At the rSCAN level, tetragonal strontium acetylide [I4/mmm, No. 139] (remark: without LO-TO splitting) shows an ω<sub>max</sub>(Γ) of 1916 1/cm. As measured, it has a highest zone-centre phonon of 1852 cm⁻¹ (Raman). According to PBE+D2, ordered Si<sub>0.625</sub>Ge<sub>0.375</sub> [P-43m, No. 215] (at 2 GPa) (remark: without LO-TO splitting) has an ω<sub>max</sub>(Γ) of 491 1/cm. According to PET-OMat-S (machine-learned potential), Cr4MoCAs4 [P3m1] (remark: without LO-TO splitting) has an ω<sub>max</sub>(Γ) of 500 1/cm. At the PBE+D3(BJ) level, TiPtS<sub>4</sub> [P3m1, No. 156] (remark: without LO-TO splitting) shows an ω<sub>max</sub>(Γ) of 360 1/cm. According to MACE-MPA-0 (machine-learned potential), tungstia [Cmcm, No. 63] (+3% shear strain between [001] and [100]) (remark: without LO-TO splitting) has an ω<sub>max</sub>(Γ) of 868 1/cm. According to LDA, zinc-blende aluminum monophosphide [F-43m, No. 216] (remark: without LO-TO splitting) has an ω<sub>max</sub>(Γ) of 441 1/cm. Measurements on AlP (F-43m) find a zone-centre TO phonon of 54.6 meV, or 440 cm⁻¹ (300 K). According to PBEsol, lanthanum hexaboride [Pm-3m, No. 221] (at 4 GPa) (remark: without LO-TO splitting) has an ω<sub>max</sub>(Γ) of 1331 1/cm. When LaB6 (Pm-3m) at ambient pressure is measured, the highest zone-centre phonon is 1262 cm⁻¹ (single crystal, A1g mode, highest of the Raman-active modes, Raman scattering). According to PBE, BC<sub>2</sub>N [Pmm2, No. 25] (-1.5% biaxial strain in the (100) plane) (remark: without LO-TO splitting) has an ω<sub>max</sub>(Γ) of 1259 1/cm.